Simulation summary

Crystal & Symmetry & Functional & Mean atomic volume [Å^3/atom] & lab value \\
\hline
GdMgBO4 & P2_1/c & r²SCAN & 11.2 & - \\
TiGeO4 & I4_1md & HSE06 & 9.8 & - \\
CaRh2ZnP & P4/nmm & r²SCAN & 16.4 & - \\
RhF3 & R-3c & r²SCAN & 11.7 & volume 11.64 Å³/atom (diffraction) \\
ScMn31Si8B12 & Pm & r²SCAN & 11.0 & - \\
ZnSnP2 & R-3m & r2SCAN+rVV10 & 22.3 & - \\
YN & P6_3/mmc & r²SCAN & 17.1 & YN (Fm-3m): volume 14.65 Å³/atom (diffraction) \\
CaO & P4/mmm & r²SCAN & 14.6 & CaO (Fm-3m): volume 13.94 Å³/atom (298 K, diffraction) \\